DFT results

Compound & Space group & System & experiment & Theory & Remark & Result \\
\hline
WMoS4 & P-6m2, no. 187 & carriers: holes & - & a thermal average over PBEsol's bands (fitted to HSE06's) & - & hole transport effective mass m*σ from HSE06 bands 0.700 m0 \\
SiSe2 & Ibam & wavelength: 248, thickness: 2000, diameter: 50, bias: 3, gap: HSE06, bands: semilocal & - & AMSET (on r²SCAN's bands) & - & electron mobility in the photodiode 56.0 cm²/(V s); μp in the photodiode 24.7 cm²/(V s) \\
ScPtSn & F-43m & - & - & r²SCAN with the coupling to phonons & - & r2SCAN Sommerfeld coefficient 8.91 mJ/(mol K²) \\
ZnAs2 & C2/c, no. 15 & - & ZnAs2 (P21/c): volume 23.29 Å³/atom (diffraction) & DFT-r2SCAN & - & V/N 22.6 Å3/atom \\
Hg5CdS6 & Cm, no. 8 & - & - & DFT-HSE06 & - & calculated electronic band gap 0.63 eV \\
La5Ge3N & P6_3/mcm, no. 193 & (11-22) slab & - & DFT-r2SCAN & - & surface energy per unit area 0.85 J m⁻² \\
KAgS & Cmcm & - & - & r²SCANh, of the electrons alone, at long wavelengths & - & optical birefringence 0.289; index of refraction 2.016 \\
Ga2GeTe & I-42d, no. 122 & gap: HSE06, wavelength: 1550, thickness: 500 & - & r²SCAN with independent particles and HSE06's gap, at long wavelengths & - & static refractive index in the independent-particle approximation 3.53; IPA birefringence Δn(0) in the static limit 0.022 \\
Tl2PtSiS4 & I4/mcm & - & - & r²SCAN+rVV10 & - & V/N 23.1 Å3/atom \\
double perovskite Ca2MgIrO6 & - & - & - & DFT-r2SCAN & - & volumetric mass density 5.70 g/cm3; energy relative to competing phases -42 meV per atom; cohesive energy (E_coh) 5.31 eV per atom \\
ZnAlON & R3m, no. 160 & - & - & DFT-r2SCAN & - & shear modulus μ 85 GPa; Young's modulus E 221 GPa \\
K2Pd3Te4 & Fddd, no. 70 & - & - & DFT-HSE06 & - & calculated min. direct gap 1.11 eV; calculated band gap with SOC 0.93 eV; volumetric mass density 5.43 g/cm3; energy relative to competing phases -35 meV per atom \\
SnGe2O6 & P-31m, no. 162 & temperature: 300, mass of: Sn, mass: 72.6 & - & Boltzmann equation in r²SCAN, with Sn's mass set to 72.6 & - & share of κ_lat due to interband phonon tunnelling at 300 K (r2SCAN, Boltzmann equation, mass substitution on one element) 1.19 %; r2SCAN BTE 4ph share of heat-carrying phonon scattering at T = 300 K with mass substitution on one element 1.7 %; phonon mean free path at 50% cumulative lattice thermal conductivity at 300 K (BTE, r2SCAN, one element's mass changed) 102.0 nm; r2SCAN phonon thermal conductivity in the a direction at 300 K from Boltzmann transport theory with one element's mass artificially altered 30.88 W/m·K; phonon thermal conductivity along the b axis at T = 300 K from r²SCAN Boltzmann transport calculations with the mass of one atomic species modified 30.88 W/m·K; lattice thermal conductivity along the c axis at 300 K (BTE, r2SCAN, one element's mass modified) 28.02 W/m·K \\
La2AlBr3 & P-3m1, no. 164 & - & - & DFT-r2SCAN & - & formation energy per atom -1.65 eV per atom \\
RbMn4O8 & P2/m & - & - & DFT-r2SCAN & - & compression modulus 145 GPa \\
ThRu4As10P2 & C2/m & temperature: 300 & - & Boltzmann equation in r²SCAN & - & orientationally averaged κ_lat at 300 K from r2SCAN 5.21 W/m·K; r2SCAN BTE phonon thermal conductivity κph in the direction of poorest heat conduction at 300 K 4.98 W/m·K; ratio of κL in the most conductive direction to that in the least conductive at 300 K (Boltzmann transport, r²SCAN) 1.08; average frequency-normalised phonon broadening at 300 K at the r2SCAN level 0.6 %; Wigner coherence term as a fraction of the total lattice thermal conductivity at 300 K (r2SCAN, Boltzmann transport) 3.69 % \\
PtIrTeSe3 & Pnma, no. 62 & - & - & DFT-r2SCAN & - & formation energy per atom -0.41 eV per atom \\
CsReO4 & Pnma, no. 62 & - & formation enthalpy -1104 kJ/mol (evaluated thermochemical data) & DFT-r2SCAN & - & formation energy per atom -2.06 eV per atom \\
chalcopyrite ZnSnN2 & - & temperature: 300 & - & Boltzmann equation in the hybrid HSE06 & - & orientation-averaged phonon thermal conductivity at 300 K calculated with the HSE06 hybrid functional 47.2 W/m·K; HSE06 Boltzmann-transport lattice thermal conductivity κl along the poorest-conducting direction at 300 K 44.57 W/m·K; κL anisotropy (max/min) at 300 K from the HSE06 phonon BTE 1.18; HSE06 mean relative line width of the phonon modes at 300 K from the Peierls-Boltzmann equation 0.42 %; wave-like tunneling fraction of κL at 300 K from the Boltzmann transport equation with HSE06 0.71 % \\
Ba9Cd4Sb8Te & Imm2 & - & - & r²SCAN+rVV10 & - & compression modulus 31 GPa \\
Pb5Ti5O14 & P1, no. 1 & (122) slab & - & r²SCAN+U & may be polar & surface energy per unit area 0.75 J m⁻² \\
rock-salt NbC & Fm-3m & - & volume 11.16 Å³/atom (diffraction) & DFT-r2SCAN & - & V/N 11.3 Å3/atom \\
AgCu2Sc3Se6 & P2/m, no. 10 & (101) slab & - & DFT-r2SCAN & - & surface energy per unit area 0.47 J m⁻² \\
V2Mo3H & I-4m2 & (112) surface & - & DFT-PBEsol & - & surface energy per unit area 3.09 J m⁻² \\